DFT results

Q: What does PBEsol give for In4BSb5 (space group R3m, #160)?
A: The ΔH_f is 0.19 eV per atom.

Q: What does MACE-MPA-0 (machine-learned potential) give for Sr2Ca2Mg2AsP3 (space group Cm, #8) (+0.75% shear strain between [001] and [010])?
A: The energy relative to the unstrained structure is 0.166 meV atom⁻¹ and the shear stress τ is 0.283 GPa.

Q: What does r²SCAN+SOC give for Ca4Cu3AuGa2 (space group Cm, #8) (-1% biaxial strain in the (001) plane)?
A: The atomic volume is 20.7 Å³/atom.

Q: What does PET-OMat-S+D3(BJ) (machine-learned potential) give for ordered CdSe0.5Te0.5 (space group I-42d, #122)?
A: The lattice thermal conductivity at 300 K, averaged over x, y and z is 3.941 W/m·K, the basal-plane (⊥ c) lattice thermal conductivity at T = 300 K is 3.953 W/m·K, the lattice thermal conductivity parallel to c (300 K) is 3.917 W/m·K and the Tr(κ_L)/3 at 300 K with zero isotopic mass variance is 3.983 W/m·K.

Q: What does WC give for ordered Si0.5Ge0.25Sn0.25 (space group P3m1, #156) (-3% biaxial strain in the (10-10) plane, other dimensions held)?
A: The DOS near E_F (about ±0.2 eV) is 0.154 states/eV per atom and the Fermi velocity averaged over the Fermi surface is 4.385 10⁵ m/s.

Task: estimate the PBEsol result for beta-cristobalite-type GeO2 (space group I-42d, #122) (remark: without LO-TO splitting).
Answer: highest optical phonon frequency at Γ 908 1/cm
In experiments on GeO2 (rutile, P42/mnm), the highest zone-centre phonon is 870 cm⁻¹ (single crystal, nonpolarized backscattering Raman).

Q: What does GW (G0W0@r²SCAN) give for ordered GeS0.5Te0.5 (space group R-3m, #166)?
A: The calculated energy gap is 0.26 eV.

Q: What does PET-OMat-S+D3(BJ) (machine-learned potential) give for γ-InSe?
A: The atomic volume is 29.3 Å³/atom.

Task: estimate the HISS result for Sc4ZrTiIn6 (space group I4/mmm, #139).
Answer: DOS near E_F (about ±0.4 eV) 0.356 states/eV per atom, spin polarization ratio near the Fermi energy 16.28 % and maximum local spin moment 1.464 μB

Q: What does WC give for ordered Cs0.75K0.25I (space group Cmmm, #65)?
A: The atomic volume is 53.1 Å³/atom.

Task: estimate the r2SCAN result for ordered Mg0.5Zn0.5Y (space group Fm-3m, #225).
Answer: ΔH_f -0.22 eV per atom

Task: estimate the HISS+SOC result for SnMoS4 (space group Cm, #8) (on the lattice of SnMoSe4).
Answer: DOS near E_F (about ±0.2 eV) 0.212 states/eV per atom

Q: What does PBEsol give for BaHgSe2 (space group Amm2, #38) (+1% uniaxial strain along [100])?
A: The atomic volume is 30.4 Å³/atom.
Experiment gives unstrained BaHgSe2 (Pmc21) a volume of 30.76 Å³/atom (153 K, diffraction).

Task: estimate the HSE06 result for ordered Sc0.75Al0.25N (space group Pm-3m, #221) (at 10 GPa).
Answer: calculated smallest direct gap 1.348 eV

Task: estimate the PBEsol result for LuSF (space group Cmcm, #63).
Answer: highest phonon frequency at q = 0 for the cell used in the calculation 417.0 1/cm

Task: estimate the PBEsol result for AlSbF6 (space group C2/m).
Answer: lowest optical phonon frequency at Γ (imaginary shown as negative) -35.64 1/cm, ⟨ε_∞⟩ 2.453 and zero-frequency electronic refractive index (directional average) 1.566

Task: estimate the LDA result for Y3Sb2Te (space group P-3m1, #164).
Answer: atomic volume 27.7 Å³/atom

Q: What does r2SCAN give for Na2MgGeTe4 (space group I-4) (remark: doubtful: it relaxed to a cell whose proportions differ from the given one's by over 8%)?
A: The average electron effective mass is 0.73 m₀.

Q: What does PBE0 give for BaSrCdP2 (space group Cmc21)?
A: The calculated energy gap is 2.22 eV.

Task: estimate the PET-OMAD-S (machine-learned potential) result for PdSi (space group P4/nmm, #129).
Answer: atomic volume 14.0 Å³/atom
Experimentally, PdSi (Pnma) has a volume of 14.51 Å³/atom (diffraction).

Task: estimate the MACE-MPA-0 (machine-learned potential) result for SrNa2SiSSe3 (space group Cm, #8).
Answer: shear modulus (VRH average) 13.16 GPa, Young's modulus E in the Hill approximation 33.95 GPa, Poisson's ratio (Voigt–Reuss–Hill average) 0.290, longitudinal sound speed in the polycrystalline material 3.517 km/s, transverse wave speed c_T in a polycrystalline solid 1.913 km/s and Θ_D (elastic) 217.7 K

Task: estimate the r²SCAN+D4 result for InBiSb2O6 (space group Pc, #7) (remark: doubtful: it includes the strain energy of another functional's geometry).
Answer: ΔH_f -1.44 eV per atom

Q: What does PBEsol give for CoRhSi4 (space group I422, #97)?
A: The DOS near E_F (about ±0.4 eV) is 0.344 states/eV per atom, the highest phonon frequency at q = 0 for the cell used in the calculation is 428.0 1/cm and the alloy formation enthalpy from the I4/mcm parent compounds CoSi2 and RhSi2 is 39.83 meV atom⁻¹.

Task: estimate the r2SCAN result for Na3LiCl3Br (space group P4/mmm, #123) (remark: doubtful: the cell and its end members may not have kept one structure).
Answer: alloy formation enthalpy from the Pm-3m parent compounds Li4Cl3Br and Na4Cl3Br 17.96 meV atom⁻¹

Task: estimate the revTPSS result for MgZr2C (space group P63/mmc, #194).
Answer: DOS near E_F (about ±0.2 eV) 0.773 states/eV per atom

Task: estimate the r2SCAN result for W5Cu (space group P4/mmm, #123) (on the lattice of Nb5Cu).
Answer: DOS near E_F (about ±0.2 eV) 0.576 states/eV per atom, ħω_p (directional average) 3.592 eV, ab-plane unscreened plasma frequency 3.459 eV, bare c-axis plasma frequency ω_p,c 3.845 eV, product of resistivity and electron mean free path, averaged over directions 15.97 10⁻¹⁶ Ω m² and ρ_0λ within the basal plane 17.66 10⁻¹⁶ Ω m²

Task: estimate the rVV10 result for Ge4SF6 (space group R3, #146) (at 4.5 GPa).
Answer: lowest optical phonon frequency at Γ (imaginary shown as negative) 77.70 1/cm

Task: estimate the PBEsol result for MgSnBr6 (space group R-3, #148) (+3% biaxial strain in the (0001) plane) (remark: doubtful).
Answer: ⟨ε_∞⟩ 5.164 and zero-frequency electronic refractive index (directional average) 2.272

Task: estimate the PBEsol result for TlAlNP (space group Pmc21, #26) (remark: without LO-TO splitting).
Answer: highest optical phonon frequency at Γ 741 1/cm

Task: estimate the PET-OMat-S (machine-learned potential) result for AgCuCdSnSeS3 (space group P1, #1).
Answer: atomic volume 24.2 Å³/atom

Task: estimate the r2SCAN result for CuInTe2 (space group I-42d) (remark: without LO-TO splitting).
Answer: highest optical phonon frequency at Γ 170 1/cm

Task: estimate the HISS result for SrFeCoSi2 (space group I-4m2, #119).
Answer: DOS near E_F (about ±0.2 eV) 0.254 states/eV per atom, shear modulus (VRH average) 76.53 GPa, Young's modulus E in the Hill approximation 174.4 GPa, C11 291.4 GPa, C12 20.09 GPa and C13 30.60 GPa